At the r2SCAN+rVV10 level, tetragonal Ba₃Ga₂O₅Cl₂ (space group I4/mmm, no. 139) shows a net magnetization of 0.00 μB per atom.
At the DFT-r2SCAN level, cubic radium actinium protactinium oxide (Ra₂AcPaO₆) (space group Fm3̄m, no. 225) shows a crystallographic density Dx of 8.50 g/cc, a formation energy with respect to competing phases of -13 meV per atom and an atomization energy per atom of 6.40 eV/atom.
At the DFT-r2SCAN level, tetragonal intermetallic Fe₂RhPd (space group P4/mmm, no. 123) shows a volume of 13.6 Å³/atom.
According to r2SCAN+U, cubic strontium manganese iron oxide (Sr₂MnFeO₆) (space group Fm3̄m, no. 225) has a crystallographic density Dx of 5.56 g/cc, a formation energy with respect to competing phases of 26 meV per atom and a DOS at the Fermi level of 0.32 per eV per atom.
According to r2SCAN linear response, NaFeSe2 (space group I-42d) has a spin-wave bandwidth (linear response) of 164 meV, a linear-response Curie–Weiss temperature ΘCW of -1225 K and a magnon velocity from linear response of 61.8 km s⁻¹.
According to GW (G₀W₀@r2SCAN), anti-La2O3-type Mg₃Sb₂ (start: r²SCAN) has a computed band-gap energy of 1.01 eV. In the lab, it shows a band gap of 0.82 eV (α, 298 K).
At the r2SCAN+rVV10 level, KPbBi (space group P63mc) shows a volume of 38.9 Å³/atom.
At the DFT-r2SCAN level, orthorhombic Ti₄B₅O (space group Cmcm, no. 63) shows an incompressibility of 247 GPa.
According to DFT-r2SCAN, cubic intermetallic Ce₂FeZn₆ (space group Fm3̄m, no. 225) has a max. atomic moment of 2.71 μ_B, a magnetisation μ0M of 0.00 T, a magnitude of the spin polarisation of the Fermi-level density of states of 0.0 % and an energy gain of the FM state over the most stable alternative spin configuration of -40 meV per magnetic atom.
At the G₀W₀@r2SCAN level, AgMnF3 (space group I4/mcm) (start: r²SCAN) shows a r2SCAN+G0W0 band gap of 2.98 eV, a smallest same-spin direct gap from G0W0 on top of r²SCAN of 3.04 eV, a CBM spin splitting (G0W0, r²SCAN starting point) of 0.00 eV and an energy separation between the spin-up and spin-down valence band maxima in single-shot GW starting from r2SCAN of 0.00 eV.
At the DFT-r2SCAN level, hexagonal niobium manganese aluminum germanide (NbMn₆Al₂Ge₄) (space group P6/mmm, no. 191) shows a max. atomic moment of 2.43 μ_B, a magnetisation μ0M of 0.80 T, a magnitude of the spin polarisation of the Fermi-level density of states of 4 % and an energy gain of the FM state over the most stable alternative spin configuration of 5 meV per magnetic atom.
According to DFT-HSE06, orthorhombic KSnI₃ (potassium tin iodide) (space group Pnma, no. 62) has a computed band-gap energy of 1.49 eV.
At the DFT-r2SCAN level, rhombohedral LiNO₃ (lithium nitrate) (space group R3̄c, no. 167) shows an enthalpy of formation of -1.03 eV/atom. Experiment gives it a formation enthalpy of -115.47 kcal/mol (298 K).
At the DFT-PBE level, RhBi3 (space group Im-3) shows a volume of 29.3 Å³/atom.
According to r2SCAN+D4, triclinic C₂I₁₃Cl₅ (space group P1, no. 1) has a crystallographic density Dx of 3.81 g/cc and a formation energy with respect to competing phases of 107 meV per atom.
According to DFT-r2SCAN, trigonal rubidium indium iodide (Rb₅In₄I₉) (space group P3̄m1, no. 164) has a computed band-gap energy of 2.91 eV.
According to r2SCAN+rVV10, monoclinic barium tin sulfide (BaSnS₂) (space group P2₁/c, no. 14) has a volume of 28.8 Å³/atom. Experiment gives it a volume of 28.57 Å³/atom (diffraction).
According to DFT-HSE06, orthorhombic Zn₂NI (space group Pnma, no. 62) has a computed band-gap energy of 2.93 eV.
According to r2SCAN+rVV10, NaB3O5 (space group C2221) (no spin) has a shear modulus G of 36.6 GPa and a Young modulus of 96.2 GPa.
At the DFT-r2SCAN level, tetragonal gadolinium bismuth vanadium oxide (GdBiV₂O₈) (space group I4̄, no. 82) shows a volume of 12.4 Å³/atom.
According to a learned potential, on a structure that the potential relaxed and DFT didn't, rhombohedral magnesium beryllium oxide (MgBe₂O₃) (space group R3m, no. 160) has a MLIP-relaxed volume (no DFT relaxation) of 7.94 Å³/atom, an E_f (MLIP energy and geometry, not DFT-relaxed) of -2.937 eV/atom and a machine-learned force field energy above the hull of competing phases (MLFF-optimised geometry, not optimised by DFT) of 202 meV per atom.
At the DFT-r2SCAN level, Cs4PtAu2 (space group I-42d) shows an enthalpy of formation of -0.24 eV/atom.
At the DFT-r2SCAN level, monoclinic RbO₃ (rubidium ozonide) (space group P2₁/c, no. 14) shows a volume of 17.7 Å³/atom.
At the r2SCAN+rVV10 level, rhombohedral iron hafnium chloride (FeHfCl₆) (space group R3̄, no. 148) shows an enthalpy of formation of -1.76 eV/atom.
According to DFT-r2SCAN, tetragonal tungsten rhenium aluminum silicide (WReAlSi₃) (space group P4mm, no. 99) has a net magnetization of 0.00 μB per atom.
At the DFT-r2SCAN level, tetragonal cesium lanthanum ruthenium oxide (CsLaRu₂O₇) (space group P4/mmm, no. 123) shows a crystallographic density Dx of 6.00 g/cc, a formation energy with respect to competing phases of 21 meV per atom and an atomization energy per atom of 5.23 eV/atom.
At the DFT-HSE06 level, tetragonal AcOCl (actinium oxychloride) (space group P4/nmm, no. 129) shows a B (HSE06) of 68 GPa, a shear modulus calculated with the HSE06 hybrid functional of 33 GPa and an elastic modulus E at the HSE06 level of 85 GPa.
According to r2SCAN+rVV10, cubic barium bismuth chloride (Ba₃BiCl₃) (space group Pm3̄m, no. 221) has a crystallographic density Dx of 4.10 g/cc and an atomization energy per atom of 4.10 eV/atom.
According to DFT-r2SCAN, zincblende magnesium sulfide has an incompressibility of 60 GPa. In experiments on MgS (Fm-3m), the bulk modulus is 78.9 GPa.
According to DFT-r2SCAN, YScO3 (space group R32) has a crystallographic density Dx of 4.62 g/cc, a formation energy with respect to competing phases of 75 meV per atom and an atomization energy per atom of 7.13 eV/atom. Experiment gives YScO3 (perovskite, Pnma) a density of 4.931 g/cm³ (from unit-cell volume).
At the DFT-r2SCAN level, orthorhombic lanthanum nickel germanide (LaNiGe) (space group Pnma, no. 62) shows a net magnetization of 0.00 μB per atom.
At the DFT-r2SCAN level, trigonal U₉B₂N₉ (space group P3m1, no. 156) shows a crystallographic density Dx of 13.43 g/cc, a formation energy with respect to competing phases of 124 meV per atom, an atomization energy per atom of 6.54 eV/atom and a DOS at the Fermi level of 0.93 per eV per atom.